{"compound": "Ca and Ta co-doped wurtzite GaN (16.7% and 8.33% of cation sites, respectively)", "system": "stress-free, one quasi-random Ga36Ca8Ta4N48 cell", "method": "GGA-PBEsol", "remark": "not checked against measurements", "lattice constant a [Å]": 3.304, "lattice constant c [Å]": 5.283}
{"compound": "cubic rocksalt (B1) Zn0.67Mg0.33O with 8.33% beryllium substitution on the cation sublattice", "system": "stress-free, one quasi-random Zn28Mg16Be4O48 cell", "method": "r2SCAN+rVV10", "remark": "not checked against measurements", "lattice constant a [Å]": 4.221}
{"compound": "Li2AgAl", "space_group": "F-43m, #216", "method": "RPBE", "lattice constant a [Å]": 6.3873, "measured": "a = 6.35 Å"}
{"compound": "cubic rocksalt (B1) Ga0.75Sc0.25N with 12.5% indium substitution on the cation sublattice", "system": "stress-free, one quasi-random Ga30Sc12In6N48 cell", "method": "LDA", "remark": "not checked against measurements", "lattice constant a [Å]": 4.313}
{"compound": "In-substituted wurtzite Al0.75Sc0.25N (8.33% cation-site substitution)", "system": "stress-free, one quasi-random Al32Sc12In4N48 cell", "method": "GGA-PBEsol", "remark": "not checked against measurements", "lattice constant a [Å]": 3.254, "lattice constant c [Å]": 5.075}
{"compound": "layered hexagonal (held flat) GaN with In on 8.33% of the cation sites", "system": "stress-free, one quasi-random Ga44In4N48 cell", "method": "LDA", "remark": "not checked against measurements", "lattice constant a [Å]": 3.311, "lattice constant c [Å]": 4.710}
{"compound": "L12 LiAu3", "method": "RPBE", "lattice constant a [Å]": 4.105, "measured": "a = 3.973 Å (diffraction)"}
{"compound": "Mg and Ti co-doped wurtzite AlN (16.7% and 16.7% of cation sites, respectively)", "system": "(0001) film at +3% biaxial strain, one quasi-random Al32Mg8Ti8N48 cell", "method": "r²SCAN", "remark": "not checked against measurements", "lattice constant a [Å]": 3.285, "lattice constant c [Å]": 4.854}
{"compound": "gallium-doped Hf0.5Zr0.5O2 in the polar Pca2_1 phase, Ga on 12.5% of cation sites with compensating V_O on 3.12% of O sites", "system": "stress-free, one quasi-random Hf14Zr14Ga4O62 cell", "method": "GGA-PBEsol", "remark": "not checked against measurements", "lattice constant a [Å]": 5.244, "lattice constant b [Å]": 5.013, "lattice constant c [Å]": 5.056}
{"compound": "Y-substituted wurtzite AlN (16.7% cation-site substitution)", "system": "(0001) film at -1% biaxial strain, one quasi-random Al40Y8N48 cell", "method": "r²SCAN", "remark": "not checked against measurements", "lattice constant a [Å]": 3.196, "lattice constant c [Å]": 5.124}
{"compound": "wurtzite AlN with Zn on 16.7% of the cation sites and Ti on 16.7% of the cation sites", "system": "(0001) film at 0% biaxial strain, one quasi-random Al32Zn8Ti8N48 cell", "method": "r2SCAN+rVV10", "remark": "not checked against measurements", "lattice constant a [Å]": 3.164, "lattice constant c [Å]": 5.029}
{"compound": "magnesium-doped ZrO2 in the polar Pca2_1 phase, Mg on 3.12% of cation sites with compensating V_O on 1.56% of O sites", "system": "(001) film at -1% biaxial strain, one quasi-random Zr31MgO63 cell", "method": "r²SCAN", "remark": "not checked against measurements", "lattice constant a [Å]": 5.224, "lattice constant b [Å]": 5.019, "lattice constant c [Å]": 5.139}
{"compound": "Lu-substituted wurtzite AlN (33.3% cation-site substitution)", "system": "(0001) film at -2% biaxial strain, one quasi-random Al32Lu16N48 cell", "method": "LDA", "remark": "not checked against measurements", "lattice constant a [Å]": 3.224, "lattice constant c [Å]": 5.170}
{"compound": "Heusler MgNi2In", "method": "RPBE", "lattice constant a [Å]": 6.2607, "measured": "a = 6.167 Å (Cu2MnAl type)"}
{"compound": "zinc blende GaN co-doped with 6.25% Zn and 2.08% Mo on the cation sites", "system": "stress-free, one quasi-random Ga44Zn3MoN48 cell", "method": "r2SCAN+rVV10", "remark": "not checked against measurements", "lattice constant a [Å]": 4.501}
{"compound": "Al-doped SrTiO3 perovskite with 1 Al on Ti sites and 1 interstitial hydrogen per 8 f.u.", "system": "lowest arrangement found, stress-free, space group P1, pseudocubic axes a ≤ b ≤ c", "method": "r2SCAN+rVV10", "remark": "not checked against measurements", "lattice constant a [Å]": 3.872, "lattice constant b [Å]": 3.903, "lattice constant c [Å]": 3.903, "volume per formula unit [Å³]": 58.99, "mean bond angle at the anions that join octahedra [degrees]": 172.8, "largest deviation of a cell angle from 90° [degrees]": 0.1}
{"compound": "zinc-doped Hf0.5Zr0.5O2 in the polar Pca2_1 phase, Zn on 3.12% of cation sites with compensating V_O on 1.56% of O sites", "system": "(111) film at -2% biaxial strain, one quasi-random Zr16Hf15ZnO63 cell", "method": "r2SCAN+rVV10", "remark": "not checked against measurements", "lattice constant a [Å]": 5.201, "lattice constant b [Å]": 5.010, "lattice constant c [Å]": 5.043}
{"compound": "Sr3Ti2O7 in the Ruddlesden-Popper structure with 4 substitutional Pb on the Sr sublattice per 2-formula-unit cell", "system": "lowest arrangement found, stress-free, space group P-1, the ideal Ruddlesden-Popper cell's axes a ≤ b", "method": "GGA-PBEsol", "remark": "not checked against measurements; functionals give different space groups", "lattice constant a [Å]": 3.876, "lattice constant b [Å]": 4.033, "lattice constant c [Å]": 20.422, "volume per formula unit [Å³]": 158.74, "mean bond angle at the anions that join octahedra [degrees]": 170.8, "largest deviation of a cell angle from 90° [degrees]": 6.1}
{"compound": "anatase TiO2 supercell of 8 formula units with 1 N and 1 F substituting for O", "system": "lowest arrangement found, stress-free, space group Cmm2, the ideal anatase cell's axes a ≤ b", "method": "GGA-PBEsol", "remark": "not checked against measurements", "lattice constant a [Å]": 3.775, "lattice constant b [Å]": 3.806, "lattice constant c [Å]": 9.543, "volume per formula unit [Å³]": 34.29}
{"compound": "LaRh3", "space_group": "R-3m, #166", "method": "r²SCAN", "lattice constant a (hexagonal axes) [Å]": 5.318, "lattice constant c (hexagonal axes) [Å]": 26.582}
{"compound": "magnesium and tantalum co-doped AlN, rocksalt phase, at 25% and 12.5% of the cation sites, respectively", "system": "stress-free, one quasi-random Al30Mg12Ta6N48 cell", "method": "r²SCAN", "remark": "not checked against measurements", "lattice constant a [Å]": 4.175}
{"compound": "iron-doped Hf0.5Zr0.5O2 in the polar Pca2_1 phase, Fe on 12.5% of cation sites with compensating V_O on 3.12% of O sites", "system": "stress-free, one quasi-random Hf14Zr14Fe4O62 cell", "method": "r2SCAN+rVV10", "remark": "not checked against measurements", "lattice constant a [Å]": 5.244, "lattice constant b [Å]": 5.020, "lattice constant c [Å]": 5.062}
{"compound": "calcium and titanium co-doped AlN, rocksalt phase, at 25% and 25% of the cation sites, respectively", "system": "stress-free, one quasi-random Al24Ca12Ti12N48 cell", "method": "GGA-PBEsol", "remark": "not checked against measurements", "lattice constant a [Å]": 4.321}
{"compound": "Ruddlesden-Popper Sr5Ti4O13", "system": "(001) film clamped to the lattice of SrMoO3, space group Cmc21, the ideal Ruddlesden-Popper cell's axes a ≤ b", "method": "LDA", "remark": "not checked against measurements", "lattice constant a [Å]": 3.919, "lattice constant b [Å]": 3.919, "lattice constant c [Å]": 34.999, "volume per formula unit [Å³]": 268.78, "mean bond angle at the anions that join octahedra [degrees]": 171.5}
{"compound": "Pca21-phase ZrO2 with Mo on 12.5% and vacancies on 6.25% of the cation sites, the vacancies compensating the dopant charge", "system": "stress-free, one quasi-random Zr26Mo4O64 cell", "method": "r2SCAN+rVV10", "remark": "not checked against measurements", "lattice constant a [Å]": 5.306, "lattice constant b [Å]": 5.038, "lattice constant c [Å]": 5.091}
{"compound": "perovskite cell of 8 BaZrO3 units with 1 of its barium atoms replaced by calcium", "system": "stress-free, space group Pm, pseudocubic axes a ≤ b ≤ c", "method": "GGA-PBEsol", "remark": "not checked against measurements", "lattice constant a [Å]": 4.155, "lattice constant b [Å]": 4.162, "lattice constant c [Å]": 4.180, "volume per formula unit [Å³]": 72.30, "mean bond angle at the anions that join octahedra [degrees]": 168.0, "largest deviation of a cell angle from 90° [degrees]": 0.1}
{"compound": "BaSnO3 (perovskite)", "system": "(001) film at -2% biaxial strain, space group I4/mcm, pseudocubic axes a ≤ b", "method": "r2SCAN+rVV10", "remark": "not checked against measurements", "lattice constant a [Å]": 4.039, "lattice constant b [Å]": 4.039, "lattice constant c [Å]": 4.178, "volume per formula unit [Å³]": 68.14, "mean bond angle at the anions that join octahedra [degrees]": 176.7}
{"compound": "perovskite cell of 4 SrTiO3 units with 3 of its strontium atoms replaced by barium", "system": "lowest arrangement found, (110) film at -2% biaxial strain, space group Pmm2, pseudocubic axes a ≤ b", "method": "GGA-PBEsol", "remark": "not checked against measurements; for one orientation of the dopants", "lattice constant a [Å]": 3.954, "lattice constant b [Å]": 3.954, "lattice constant c [Å]": 3.886, "volume per formula unit [Å³]": 60.73, "mean bond angle at the anions that join octahedra [degrees]": 173.7, "largest deviation of a cell angle from 90° [degrees]": 1.9}
{"compound": "Fe2P-type Pt2Ge", "method": "r²SCAN", "lattice constant a [Å]": 6.714, "lattice constant c [Å]": 3.568, "measured": "a = 6.683, c = 3.527 Å (Fe2P type)"}
{"compound": "Dy-substituted wurtzite GaN (16.7% cation-site substitution)", "system": "stress-free, one quasi-random Ga40Dy8N48 cell", "method": "HSE", "remark": "not checked against measurements", "lattice constant a [Å]": 3.294, "lattice constant c [Å]": 5.259}
{"compound": "Er-substituted wurtzite GaN (4.17% cation-site substitution)", "system": "stress-free, one quasi-random Ga46Er2N48 cell", "method": "r2SCAN+rVV10", "remark": "not checked against measurements", "lattice constant a [Å]": 3.201, "lattice constant c [Å]": 5.197}
{"compound": "polar orthorhombic HfO2 with Ti substituting for 6.25% of the cations", "system": "(111) film at +2% biaxial strain, one quasi-random Hf30Ti2O64 cell", "method": "LDA", "remark": "not checked against measurements", "lattice constant a [Å]": 5.224, "lattice constant b [Å]": 4.996, "lattice constant c [Å]": 5.010}